PbCaHf2O6 in P4/mmm by DFT (PBEsol) → lowest optical phonon at the zone centre (negative if imaginary) -195.6 cm⁻¹, mean electronic relative permittivity 5.489, long-wavelength refractive index (mean over directions) 2.343, birefringence (extraordinary less ordinary index) -0.019
FeB2 in Pnma, biaxial ε_∥ = +1%, (010) plane by BLYP → calculated band gap 0.4 eV
Ru2IrNi in P3m1 by DFT-LDA (remark: doubtful: it includes the strain energy of another functional's geometry) → energy of formation 0.1 eV per atom
K3Ta2NbS9 in P4/mmm by HSE06 hybrid DFT → calculated band gap 0.0 eV
MnFe in P4/mmm by DFT (PBE) (remark: doubtful) → energy of formation 0.1 eV per atom
LiMgPdSn-type CrFeCoGa by DFT (PBEsol) (remark: doubtful) → net moment 1.6 μB per atom [observed: saturation moment per atom = 0.5175 μB (cubic quaternary Heusler, LiMgPdSn type, 8 K, magnetisation isotherm)]
CdCuMnO4 in Cmcm by PBE+U → volume 13 Å³ per atom
ZrGeSiN4 in Cm by PET-OMat-S+D3(BJ) (machine-learned potential) → lowest optical phonon at the zone centre (negative if imaginary) 27.28 cm⁻¹
GaBN2 in R3m, pressure: 20 GPa by DFT (PBEsol) → mean electron mass 0.42 electron masses
HfTi2W3N6 in P3m1, biaxial ε_∥ = -1%, (0001) plane by r2SCAN meta-GGA → density of states within about 0.4 eV of the Fermi level 0.348 states/eV per atom, energy relative to the unstrained cell 4.403 meV/atom, mean in-plane stress, positive in tension -6.632 GPa
Gd5In2Bi6 in P2/m by PBE+U → energy of formation -0.6 eV per atom
Pb4SeTe3 in R-3m, +3% uniaxial strain along [11-20] by HSE06 hybrid DFT → calculated band gap 1.0 eV
HfSSe, free-standing 2D crystal, uniaxial Δa/a_0 = +0.8%, with a the shortest lattice vector by r2SCAN meta-GGA (remark: doubtful) → mean electron mass 0.39 electron masses
GaTaO4 in Cmc21, (010)-plane biaxial strain: +2%, cell clamped out of plane by GLLB-SC → calculated smallest direct gap 4.350 eV
CdBiO2Cl in P21/m, uniaxial strain ∥ [001]: +1% by HSE06@PBE → calculated band gap 4.0 eV
fcc Ir in Fm-3m by DFT (PBEsol) → volume 14 Å³ per atom [observed: volume = 14.15 Å³/atom (diffraction)]
CoCuSi2 in Pmn21, at the lattice parameters of CoCuGe2 by DFT (PBE) → density of states within about 0.2 eV of the Fermi level 0.474 states/eV per atom
In2GaAlAs4 in R3m by SCAN (remark: doubtful: it includes the strain energy of another functional's geometry) → energy of formation -0.4 eV per atom
ilmenite-type MnNiO3 in R-3, +4.5% uniaxial strain along [1-100] by r2SCAN meta-GGA (remark: not the ground state) → largest spin moment on one atom 3.056 μB [observed: unstrained MnNiO3 (R-3): ordered moment = 2.2 μB (for Mn, neutron diffraction)]
BiSi2NbO8 in I-4m2, uniaxial strain ∥ [001]: +0.75% by PET-OMat-S (machine-learned potential) → energy relative to the unstrained cell 0.701 meV/atom, uniaxial stress, positive in tension 2.488 GPa
LuNi2B2C in I4/mmm by DFT (PBEsol) → density of states within about 0.2 eV of the Fermi level 0.485 states/eV per atom
HfSiO4 in I-4m2 by DFT (PBEsol) → density 6.674 g/cm³, mean distance to the nearest neighbour 1.829 Å, lattice constant a 3.712 Å, lattice constant c 9.773 Å, mean distance from the Hf site to its 6 nearest neighbours 2.039 Å [observed: HfSiO4 (phase not stated): density = 6.97 g/cm³]
SnSiO4 in Cmmm by r2SCAN meta-GGA → lattice constant a 6.250 Å, lattice constant b 6.422 Å, lattice constant c 2.945 Å, density 5.923 g/cm³, mean distance to the nearest neighbour 1.833 Å, shortest distance from Sn to its first shell of neighbours 2.012 Å
SnBi2P2I2 in R3m by PBE+D3(BJ) → energy of formation -0.1 eV per atom
Cu2AlGaO4 in P-3m1, -3% biaxial strain in the (0001) plane by DFT (PBE) (remark: doubtful) → mean in-plane stress, positive in tension -9.791 GPa, hole mass (harmonic mean over directions) 1.793 m_e
VCl2 in C2/m by DFT-LDA → volume 18 Å³ per atom
NiO in P42/mmc, uniaxial strain ∥ [100]: -2% by DFT-LDA → lowest optical phonon at the zone centre (negative if imaginary) 223.9 cm⁻¹
HfZrSi2O8 in I-4m2, (001)-plane biaxial strain: +3%, cell clamped out of plane by PBE0@PBE → calculated band gap 7.5 eV
MoTeO6 in Pmn21, biaxial ε_∥ = -1%, (010) plane by rev-vdW-DF2 → longest distance from O to its first shell of neighbours 1.991 Å, strain normal to the (010) plane 1.244 %
SnSi2 in P-3m1 by B3PW91 → calculated band gap 0.9 eV
W2Mo2BP in P21 by PET-MAD-S 1.6 (machine-learned potential) → bulk modulus 262 GPa
Zn3In2Si3N8 in Pm, uniaxial strain ∥ [100]: -0.5% by DFT-LDA → mean electron mass 0.25 electron masses